With HSE06, we obtain for a neutral missing iron atom (v_Fe) in La2FeAlO6 [I4/m] (40-atom cell, from the pure elements) (remark: not the ground state; doubtful: it includes the strain energy of another functional's geometry) a formation energy of 9.5 eV.

Calculations on copper-site cobalt (Co_Cu) in SrCu2O3 [Cmmm] (25% Co) with HSE06 yield a total spin magnetic moment of the cell of 2 Bohr magnetons and a highest spin moment of any atom of 2.575 Bohr magnetons.

Calculations on the Mg2AgInSe4(010) surface [Cm] (4.3 Å film) with HSE06 yield a calculated minimum vertical band gap of 2.826 eV.

Calculations on strontium-site potassium (K_Sr) in ordered Sr0.5Ca0.5Ag [P4/mmm] (1 in 8) with r2SCAN yield a unit-cell edge length a of 3.820 angstrom, a lattice parameter c of 7.542 angstrom, a mean dopant–neighbour distance over the 14 closest atoms of 3.636 angstrom and a per-atom volume change ΔV/V_0 of 0.708 %.

With PET-OMat-S (machine-learned potential), we obtain for the ordered Sn0.25Ge0.75(100) surface [P2/m] (20.5 Å film, hydrogen-capped) (remark: doubtful: a label or description may not fit the structure that was computed) a surface energy referenced to the bulk and molecular H2 of 0.222 J m-2.

With HSE06, we obtain for the Y5HfP6(010) surface [C2/m] (11.7 Å film) a WF of 3.2 eV.

Measurements on ScFe4Al8 (I4/mmm) find an ordered moment of 1.23 μB (single crystal, for Fe, 8 K, single-crystal neutron diffraction). Calculations on ScFe4Al8 [I4/mmm] with SCAN+rVV10 yield a mean density of states in a window of roughly ±0.4 eV centred on E_F of 0.463 states/eV per atom, a spin polarization near the Fermi level of -35.49 % and a highest spin moment of any atom of 1.893 Bohr magnetons.

With SCAN, we obtain for the (010) surface of PbSn5Te6 [C2/m] (13.4 Å film) an electron affinity (EA) of 4.1 eV.

With r2SCAN, we obtain for the ordered Hf0.75Ti0.25P(11-20) surface [P3m1] (9.0 Å film) a surface energy per unit area of 1.8 J m-2.

With r2SCAN, we obtain for Ba2Ti3Se8 [C2/m] (remark: doubtful) an electron effective mass of 0.89 m0.

In the lab, Cd2CuP2O8 (P-1) shows a volume of 12.51 Å³/atom (295 K, diffraction). Calculations on Cd2CuP2O8 [P-1] with r²SCAN+D3(BJ)-ATM yield an atomic volume of 12 Å3/atom.

Calculations on iodine-site bromine (Br_I) (4-fold site) in RbMnI3 [P-1] (1 in 18) with r2SCAN yield a total spin magnetic moment of the cell of 0.000 Bohr magnetons and a highest spin moment of any atom of 4.484 Bohr magnetons.